{"compound": "BN", "space_group": "P-6m2", "system": "nanosheet, 2-layer", "method": "HSE06@PBE", "calculated E_g [eV]": 5.7, "experimental value": "BN (P-6m2): optical gap 5.83 eV (film, 1 layer, UV-vis absorption)"}
{"compound": "baddeleyite-type TiO2", "space_group": "P21/c", "system": "(001) surface, 5.0 Å film", "method": "DFT-PBE", "remark": "doubtful: the cells may differ in a second way, such as a distortion that only some of them made, so their differences needn't come from the stated change", "calculated E_g [eV]": 2.8, "experimental value": "bulk TiO2 (anatase, I41/amd): band gap 3.15 eV"}
{"compound": "HfSi2", "system": "(110) film, about 11 Å thick, with Nb for the outermost Hf", "method": "DFT-PBEsol", "calculated E_g [eV]": 0.0}
{"compound": "ordered CdSe0.5S0.5", "space_group": "Pmn21", "method": "HSE06@PBE", "calculated E_g [eV]": 1.6}
{"compound": "ZrVH4", "space_group": "R-3m", "method": "DFT (LDA)", "calculated E_g [eV]": 0.0}
{"compound": "ordered Si2.5Sn0.25Ge0.25C2", "space_group": "P1", "method": "TPSS", "calculated E_g [eV]": 0.0}
{"compound": "RuNiGe2", "space_group": "P21", "method": "revPBE", "calculated E_g [eV]": 0.0}
{"compound": "NaSc3HgSbAs3", "space_group": "R3m", "method": "DFT-PBE", "calculated E_g [eV]": 0.2}
{"compound": "L10 NiZn(110) surface", "space_group": "P4/mmm", "system": "9.6 Å thin film", "method": "WC", "calculated E_g [eV]": 0.0}
{"compound": "SiO2(010) surface", "space_group": "Pna21", "system": "7.1 Å thin film", "method": "DFT-PBE", "calculated E_g [eV]": 3.6, "experimental value": "bulk SiO2 (quartz, P3121): band gap 9.0 eV (approximate)"}
{"compound": "MnFeCo", "space_group": "I4mm", "system": "(100) surface, 5.6 Å film", "method": "DFT-r2SCAN", "calculated E_g [eV]": 0.0}
{"compound": "HfSnS4", "space_group": "P2/m", "method": "DFT-HSE06", "calculated E_g [eV]": 0.8}